Calculated properties

formula & symmetry & system & experiment & theory & remark & result \\
\hline
CuCa2O3 & - & slab model of the (001) surface, approximately 12 Å thick & - & r2SCAN meta-GGA & - & work function 2.71 eV \\
Hg2AsI & R3m & Hg_I⁰, 28-atom cell, chemical potentials of the pure elements & - & PET-OMat-S (machine-learned potential) & - & formation energy 1.48 eV \\
SnMg2Br6 & C2/m & - & - & PET-MAD-S 1.6+D3(BJ) (machine-learned potential) & - & volume 29.3 Å³ per atom \\
W2Mo2S5Se3 & P3m1 & I substituting for Se (site 2 of 3), 16.7% I & - & PBE+D3(BJ) & - & lattice constant a 3.205 Å; lattice constant c 24.91 Å; mean distance from the doped site to its 3 nearest neighbours 2.832 Å; change in volume per atom 1.539 % \\
NiCo2Mn (110) surface & Pmm2 & thickness t = 8.2 Å & - & DFT-LDA & doubtful: it includes the strain energy of another functional's geometry & surface energy 2.91 J/m² \\
Al4NiPt2Ir & Pmm2 & - & - & PET-OMat-S (machine-learned potential) & - & formation energy -0.85 eV per atom \\
ZnGeN2 (11-20) surface & R3m & thickness t = 4.8 Å & - & PET-MAD-S 1.6 (machine-learned potential) & - & surface energy 1.51 J/m² \\
MnPtSb & F-43m & - & net moment = 1.37 μB/atom (at 2 K, by SQUID magnetometry, on a single crystal) & DFT (PBE) & - & net magnetic moment 1.35 μB per atom \\
NiPd2RuGe2 & P-4m2 & V_Ge⁰, 24-atom cell, chemical potentials of the pure elements & - & SevenNet-0 (machine-learned potential) & - & formation energy 2.51 eV \\
rock-salt SrS & - & - & band gap = 4.1 eV & r2SCAN0 & - & computed band gap 4.43 eV \\
CsCl-type FeCo (110) surface & - & thickness t = 7.9 Å & - & vdW-DF & - & density of states within about 0.2 eV of the Fermi level 0.643 states/eV per atom; spin polarisation near the Fermi level -63.78 %; largest spin moment on one atom 2.943 μB \\
TiTeSe & - & sheet & - & DFT (PBE) & doubtful & work function 4.70 eV \\
ZnCo3F8 & P2/m & - & - & DFT (PBE) & - & mean distance from Co to its 6 nearest neighbours 2.064 Å \\
ordered Mg0.5Cd0.5S (11-20) surface & R-3m & thickness t = 3.8 Å & - & r2SCAN meta-GGA & - & mean distance to the nearest neighbour 2.414 Å; distance between the film's outermost nuclei 2.168 Å; shortest distance between two atoms 2.389 Å \\
ordered Ge0.2Si0.8 (100) surface & C2/m & H-capped slab of thickness 16.9 Å & - & DFT (PBE) & - & ionization potential 4.66 eV \\
CrB2 & - & slab model of the (11-20) surface, approximately 7 Å thick & - & DFT (PBEsol) & - & work function 5.61 eV \\
ordered W0.6Mo0.4 (010) surface & Fmmm & thickness t = 4.4 Å & - & DFT (PBEsol) & - & mean distance to the nearest neighbour 2.564 Å; distance between the film's outermost nuclei 2.137 Å; shortest distance between two atoms 2.496 Å \\
MnNiAs & F-43m & (110) surface, 4.0 Å film & - & DFT (PBE) & - & surface energy 1.25 J/m² \\
TiSi2O6 & C2 & - & - & r2SCAN meta-GGA & - & computed band gap 4.80 eV \\
AlZr2 (101) surface & I4/mcm & thickness t = 16.9 Å & - & DFT-LDA & - & work function 3.88 eV \\
ordered Ta0.5Nb0.5C (11-20) surface & P-6m2 & thickness t = 7.6 Å & - & DFT (PBEsol) & - & density of states within about 0.2 eV of the Fermi level 0.408 states/eV per atom \\
MoW2S3Se3 & Cm & - & - & PBE+D3(BJ) & - & lattice constant a 12.59 Å; lattice constant b 3.220 Å; lattice constant c 9.642 Å; density 7.911 g/cm³; mean distance to the nearest neighbour 2.442 Å; β of the conventional cell 121.2 ° \\
rutile TiO2 (110) surface & - & thickness t = 13.0 Å & TiO2 (rutile, P42/mnm): mean surface energy = 2.2 J/m² (calorimetry) & DFT (PBEsol) & - & surface energy 0.53 J/m² \\
In4TeSeS2 & Pm & 2D slab, thickness of 2 layers & - & HSE06@PBE & - & computed band gap 1.53 eV \\
ordered PdGe0.5Si0.5 (100) surface & Pmn2_1 & thickness t = 7.0 Å & - & WC & - & work function 4.46 eV \\
PtZrS2Te2 & Pm & 2D slab, thickness of 2 layers & - & DFT-LDA & - & computed band gap 0.00 eV \\
NbTa2C3 & I4/mmm & - & - & DFT (PBE) & - & lattice constant a 3.165 Å; lattice constant c 13.47 Å; density 12.08 g/cm³; mean distance to the nearest neighbour 2.223 Å; shortest distance between two atoms 2.207 Å \\
TiNbCN & P4/mmm & - & - & PET-MAD-S 1.6 (machine-learned potential) & - & volume 10.5 Å³ per atom \\
β-Co & - & - & saturation moment per atom = 1.7 μB (fcc, bulk phase value) & optB88-vdW & - & net magnetic moment 1.60 μB per atom \\
B2 TiRu & Pm-3m & (110) surface, 12.9 Å film & - & r2SCAN+rVV10 & doubtful: it includes the strain energy of another functional's geometry & surface energy 3.09 J/m² \\
NbHfCN & R3m & B_C, sublattice concentration 1/7 & - & r2SCAN meta-GGA & - & lattice constant a 3.192 Å; lattice constant c 15.76 Å; mean distance from the doped site to its 6 nearest neighbours 2.255 Å; change in volume per atom 0.640 % \\
ordered Sn0.5Si0.5O2 (100) surface & I-4 & thickness t = 5.3 Å & - & r2SCAN+D3(BJ) & - & ionization potential 8.09 eV \\